First-principles data

Crystal	Space group	System	experiment	Theory	Remark	Result
C10H10Br6IN2P	C2/m	at 3 GPa	-	HSE06+D3	-	volume 14 Å³/atom
PbMg4Se2Te3	I-4m2	-	-	r²SCAN	-	electron band mass 0.82 m_0
TiNi2	Fd-3m	cell parameters taken from TiMo2	-	GGA-PBEsol	-	magnetization M 0.2 Bohr magnetons per atom
TiCoSi	P-62m	-	-	HSE	-	near-Fermi-level density of states (DOS, window half-width ≈ 0.2 eV) 0.319 states/eV per atom
C10H10O2S2	C2/c	ε_biax = +0.75% in the (010) plane	unstrained C10H10O2S2 (C2/c): volume = 10.54 Å³/atom (153 K, diffraction)	HSE06+D3	-	volume 11 Å³/atom
Cu6Ge	R-3m	-	-	GGA-PBEsol	-	near-Fermi-level density of states (DOS, window half-width ≈ 0.2 eV) 0.289 states/eV per atom
TaMnAl2	P4/mmm	-	-	GGA-PBEsol	-	E_form -0.2 eV atom⁻¹
WFePt6	P4/mmm	-	-	MACE-MPA-0 (machine-learned potential)	-	Hill-averaged shear modulus GH 107.2 GPa; Young's modulus E in the Hill approximation 284.7 GPa; highest Γ-point phonon frequency of the simulation cell 179.5 cm-1; Poisson's ratio (Hill) 0.328; polycrystalline longitudinal sound velocity 4.678 km s⁻¹; aggregate shear-wave velocity VS 2.365 km s⁻¹
LuTaS4	P2/m	-	-	r²SCAN+D3(BJ)	-	E_form -1.6 eV atom⁻¹
BaSrZn2	R3m	-	-	r²SCAN+SOC	-	E_form -0.2 eV atom⁻¹
BaRhSO6	P312	+0.75% shear strain between [0001] and [11-20]	-	r²SCAN	-	average nearest-neighbor distance 1.813 Å; min. Ba–1NN distance 2.637 Å; maximum first-shell bond length around barium 2.671 Å
TaNbAu8	P4/m	-	-	r²SCAN+SOC	doubtful: it includes the strain energy of another functional's geometry	E_form 0.0 eV atom⁻¹
fluorite-type americium dioxide	-	-	-	HSE12	doubtful	near-Fermi-level density of states (DOS, window half-width ≈ 0.2 eV) 0.403 states/eV per atom; spin polarisation near the Fermi level 100 %
Co4Cu5Ni	P2/m	-	-	PBEsol+DMFT	-	maximum dynamically screened moment of a d shell in the paramagnetic state 1.192 μ_B; largest instantaneous d-shell moment m_inst 1.685 μ_B; mass enhancement factor 3.285
Co2PtNi2Al5	P4mm	-	-	SevenNet-l3i5 (machine-learned potential)	-	volume 12 Å³/atom
tantalum	Fd-3m	-	-	optB88-vdW	-	near-Fermi-level density of states (DOS, window half-width ≈ 0.2 eV) 1.122 states/eV per atom